Calculated properties

| Crystal | Space group | System | observed | Functional | Volume per atom [Å³/atom] |
|---|---|---|---|---|---|
| ZrAuIn | F-43m | -0.75% biaxial strain in the (111) plane | - | DFT-LDA | 21.2 |
| BaTaO3 | Pm-3m | - | - | SCAN | 13.7 |
| SrPtSn3 | Fmm2 | - | - | optB88-vdW | 27.7 |
| Mo2VC | P6_3/mmc | - | - | r²SCAN+D3(BJ) | 13.0 |
| Hf2Ti3VIn2C2 | Fmmm | - | - | r²SCAN+SOC | 15.9 |
| HfCrSi2C4 | P3m1 | - | - | HSE06 hybrid DFT | 11.9 |
| H2Mg2O3 | P-3m1 | - | - | rVV10 | 8.7 |
| CuPt-ordered GaAlAs2 | R3m | - | - | GFN1-xTB (tight binding) | 22.8 |
| InGaS2Se | Cm | - | - | r²SCAN+SOC | 25.2 |
| AgCNS | Pnnm | +1.5% biaxial strain in the (001) plane | unstrained AgCNS (Pnnm): volume = 20.16 Å³/atom (diffraction) | r2SCAN meta-GGA | 20.4 |
| ScAgGa | Imm2 | - | - | SOGGA | 17.8 |
| Rh3AsP | I2_12_12_1 | +2.4% biaxial strain in the (100) plane | - | r2SCAN meta-GGA | 15.0 |
| Tl2ZrF6 | P-3m1 | +3% biaxial strain in the (0001) plane | - | SevenNet-l3i5 (machine-learned potential) | 20.1 |
| TiS2 | P21/c | - | TiS2 (C2/m): volume = 39.12 Å³/atom (diffraction) | GFN1-xTB (tight binding) | 17.3 |
| Cr3Si (trichromium silicide) | Pm-3n | - | volume = 11.81 Å³/atom (diffraction) | OFR2 | 11.1 |
| ceria (CeO2) | Fm-3m | -2.4% biaxial strain in the (001) plane | unstrained CeO2 (Fm-3m): volume = 13.20 Å³/atom (diffraction) | optB88-vdW | 13.4 |